1. Al4SnSiTe2 (space group I-4), +2% biaxial strain in the (001) plane: PET-OMAD-S+D3(BJ) (machine-learned potential) V/N 28 Å^3/atom
2. Hg₄Mg₃Se₂Te₅ (space group R3m): PBEsol V/N 32 Å^3/atom
3. PbSnHgSe₃ (space group P2₁/m): PBEsol V/N 28 Å^3/atom
4. AgInSn (space group C2/m): PBEsol V/N 24 Å^3/atom
5. C₅H₅NO₃S (space group P2₁/c): rVV10 V/N 10 Å^3/atom; vs experiment: volume 10.26 Å³/atom (298 K, diffraction)
6. La₈Cu₂Ag (space group C2/m): PET-OMat-S (machine-learned potential) V/N 31 Å^3/atom
7. Ca3GeO (space group Imma), +1.5% uniaxial strain along [010]: MACE-MPA-0 (machine-learned potential) V/N 22 Å^3/atom; vs experiment: unstrained Ca3GeO (Pm-3m): volume 21.14 Å³/atom (diffraction)
8. β-acetonitrile (C₂H₃N), at 2 GPa: SevenNet-0+D3(BJ) (machine-learned potential) V/N 8 Å^3/atom; vs experiment: C2H3N (Cmc21) at ambient pressure: volume 10.74 Å³/atom (206 K, diffraction)